Calculated properties

WGeSi (Cmcm), (010) face, 16.1 Å film | WC | work function φ 4.38 eV
MgIn5 intermetallic (P-62m), (10-10) face, 10.1 Å film | AM05 | work function φ 3.76 eV
HfGa intermetallic (P-6m2), (11-20) face, 6.2 Å film | RPBE | work function φ 3.15 eV
TaNbCTe (Imm2), (100) face, 8.0 Å film | DFT-PBE | work function φ 4.34 eV
tantalum tungsten nitride (TaWN2) (P3m1), (11-20) face, 9.0 Å film | DFT (LDA) | work function φ 4.48 eV
copper oxide (CuO) (P42/mmc), (101) face, 5.0 Å film | DFT-PBEsol | work function φ 5.62 eV; vs experiment: CuO (C2/c): work function = 5.34 eV (photoelectric threshold of semiconductor, surface possibly not fully clean)
hafnium tantalum silicide (HfTa2Si6) (C222), (001) face, 13.3 Å film | DFT-PBEsol | work function φ 4.26 eV
TiMo intermetallic (Cmmm), (010) face, 11.7 Å film | DFT-PBE | work function φ 4.57 eV
ThSbTe (P4/nmm), (100) face, 4.4 Å film | DFT-r2SCAN | work function φ 4.51 eV
MoGe (P6/mmm), (10-10) surface, 15.6 Å film | DFT (LDA) | work function φ 4.53 eV
CrCo intermetallic (P4/mmm), (110) face, 6.9 Å film | DFT-PBEsol (remark: doubtful) | work function φ 4.77 eV
SnGeBi4Se8 (Cm), sheet, 2 layers | HSEsol (remark: doubtful: the k-mesh, or the interpolation on it, may be too coarse) | work function φ 6.16 eV
fcc Rh, (111) face, 11.1 Å film | DFT-r2SCAN | work function φ 5.13 eV; vs experiment: work function = 5.2 eV (single crystal, (111) face)
Pt3Au2Ag intermetallic (Amm2), (010) face, 8.3 Å film | DFT-PBEsol | work function φ 5.05 eV
Ti2CN (R-3m), (10-10) face, 3.5 Å film | r2SCAN+rVV10 | work function φ 3.22 eV
Li4NiPdAs4 (C2/m), (100) surface, 12.6 Å film | DFT-r2SCAN | work function φ 3.37 eV
Na3Sn intermetallic, slab cut parallel to the (100) plane, about 10 Å thick, with Cd for the outermost Na | PW91 | work function φ 3.26 eV
L10 PdAu (P4/mmm), (110) surface, 12.0 Å film | DFT (LDA) | work function φ 5.69 eV
ordered NiGe0.5Si0.5 (P21/m), (001) face, 17.0 Å film | DFT-PBE | work function φ 4.43 eV
calcium nitride (Ca2N) (R-3m), (11-20) face, 8.9 Å film | optB86b-vdW | work function φ 2.56 eV; vs experiment: Ca2N (R-3m): work function = 2.6 eV (photoemission)
TiNbSi4 (Amm2), (010) surface, 3.5 Å film | DFT-PBEsol | work function φ 4.71 eV
EuIn2Bi2 intermetallic (P-3m1), (10-10) face, 13.9 Å film | DFT-PBEsol | work function φ 4.02 eV
cubic CoGe, (001) face, 6.9 Å film | DFT-PBEsol | work function φ 4.59 eV
AgCu6 (C2/m), (001) surface, 5.7 Å film | DFT-PBEsol | work function φ 4.49 eV